We ran HSE on orthorhombic HfSe2S3 in Cmcm and found that its theoretical smallest direct gap is 0.18 eV.

We ran GGA-PBE on K2HfSe3 in Cmc21 and found that its magnetic moment is 0.00 μB/atom.

When hexagonal MoPt3 in P63/mmc is calculated with GGA-PBE, the shear modulus μ is 100.2 GPa and the E is 267 GPa.

When cubic Mg2Si in Fm-3m is calculated with evGW0 from r²SCAN, the smallest direct gap from eigenvalue self-consistent GW0 is 2.70 eV. Experimentally, it has a smallest direct gap of 2.1 eV (fluorite, Γ15 to Γ1 transition, from optical spectra).

We ran r²SCAN on hexagonal Th7Al13 in P-6 and found that its ρ_calc is 6.74 g/cm^3, its energy above the lowest-energy combination of other phases is 63 meV/atom, its E_coh per atom is 4.84 eV per atom and its N(E_F) is 0.37 per eV per atom.

When rhombohedral PbHfO3 in R-3c is calculated with GGA-PBE, the cell volume per atom is 14.3 A^3/atom. In experiments on PbHfO3 (Pbam), the volume is 14.12 Å³/atom (diffraction).

We ran r²SCAN+U on trigonal Ca7Fe2O9 in P-3m1 and found that its magnetic moment is 0.00 μB/atom.

We ran r²SCAN+rVV10 on orthorhombic BaHfSe2S in Pnma and found that its cell volume per atom is 26.3 A^3/atom.